With GGA-PBEsol, we obtain for 1:2 ordered perovskite Ba3CaTa2O9 a mean atomic volume of 15 A^3/atom.

Calculations on In2PI in R3m, no. 160 with PBE+D3(BJ) yield a calculated E_g of 0.9 eV.

Calculations on SrPbGeO4 in P212121 (+2.25% biaxial strain in the (010) plane, other dimensions held) with GGA-PBE (remark: doubtful: the k-points may have missed a band edge, or a crossing of bands) yield a conduction-band effective mass of 1.04 m0.

With revPBE+D3(BJ), we obtain for Bi3InS3Se3 in R3m (remark: doubtful: it includes the strain energy of another functional's geometry) a formation energy per atom of -0.5 eV/atom.

With HSE, we obtain for Ba2HfO4 in I4/mmm, no. 139 a calculated E_g of 5.0 eV.

With MACE-MPA-0 (machine-learned potential), we obtain for MnCo7 in Pmm2, no. 25 (remark: without LO-TO splitting) a highest optical phonon frequency at Γ of 227 cm-1.

Calculations on tetragonal SiS2 in I-42d, no. 122 with DFT-LDA yield a ρ_calc of 2.458 g/cm³, a mean nearest-neighbour distance of 2.132 Å, a lattice parameter a of 5.368 Å, a cell length c of 8.648 Å and an average of the 4 shortest interatomic distances from the Si site of 2.132 Å. Experiment gives it a = 5.42, c = 8.718 Å (X-ray diffraction). Experiment gives SiS2 (Ibam) a density of 2020 kg/m³ (298 K).

With SevenNet-l3i5 (machine-learned potential), we obtain for NaZnAs in P4/nmm, no. 129 (biaxial ε_∥ = +1.5%, (001) plane) a lowest q = 0 optical phonon frequency ν_opt (minus sign if imaginary) of 79.45 cm-1.

With DFT-LDA, we obtain for Cu2TlSe2 in I4/mmm, no. 139 a mean atomic volume of 19 A^3/atom.

With PET-MAD-S 1.6 (machine-learned potential), we obtain for GaInPSb in R3m (-0.8% uniaxial strain along [0001]) a strain energy per atom of 0.533 meV/atom and a longitudinal stress in uniaxial tension (+) or compression (−) of -0.798 GPa.

With GGA-PBEsol, we obtain for Co3Ti2Si4 in P-3m1 a mean atomic volume of 14 A^3/atom.

With SevenNet-0 (machine-learned potential), we obtain for LiNbO2S in Cc, no. 9 (biaxial ε_∥ = +1.5%, (001) plane) a mean atomic volume of 14 A^3/atom.

With DFT-LDA, we obtain for ordered W0.375Mo0.625 in Cmm2, no. 35 (ε_[100] = +1.2%, uniaxial) a density of electronic states g(E) within roughly 0.2 eV on either side of the Fermi level of 0.617 states/eV per atom.

With HSE, we obtain for B1 MgS a calculated lowest direct bandgap of 4.926 eV.

With r²SCAN, we obtain for NaLiTe in P4/nmm, no. 129 a C13 of 15.54 GPa, a C33 of 42.57 GPa, a C44 of 15.72 GPa, an isotropic Poisson ratio (VRH) of 0.237, a polycrystalline P-wave velocity of 3.632 km s⁻¹ and an isotropic aggregate V_S of 2.134 km s⁻¹.

Calculations on In3Ga2AlN6 in Cm, no. 8 with SevenNet-0 (machine-learned potential) yield a lowest q = 0 optical phonon frequency ν_opt (minus sign if imaginary) of 85.09 cm-1.

Calculations on Tl2Al in I4/mmm, no. 139 with DFT-LDA yield a density of electronic states g(E) within roughly 0.2 eV on either side of the Fermi level of 0.364 states/eV per atom.

Calculations on wurtzite CdS in P63mc (at 4 GPa) with rev-vdW-DF2 yield a calculated lowest direct bandgap of 1.077 eV. In the lab, CdS (P63mc) at ambient pressure shows a band gap of 2.42 eV.

With MACE-MPA-0 (machine-learned potential), we obtain for MgHg2Zn2O5 in C2/m, no. 12 a mean atomic volume of 12 A^3/atom.

With GGA-PBEsol, we obtain for TiVO4 in I-4m2 (started as Imm2) a mean atomic volume of 11 A^3/atom.

With PBE+D3(BJ), we obtain for SnZnO2 in P4mm, no. 99 a lattice parameter a of 3.888 Å, a cell length c of 4.437 Å, a ρ_calc of 5.351 g/cm³ and a mean nearest-neighbour distance of 2.075 Å.

Calculations on NbMnB4 in Pmmm, no. 47 with GGA-PBE yield a formation energy per atom of -0.5 eV/atom.

Calculations on Li2PdBr4 in P4/mmm, no. 123 with r²SCAN yield a calculated E_g of 0.8 eV.

With r2SCAN+D3(BJ), we obtain for a sheet of NaGaSSe a density of electronic states g(E) within roughly 0.2 eV on either side of the Fermi level of 1.140 states/eV per atom.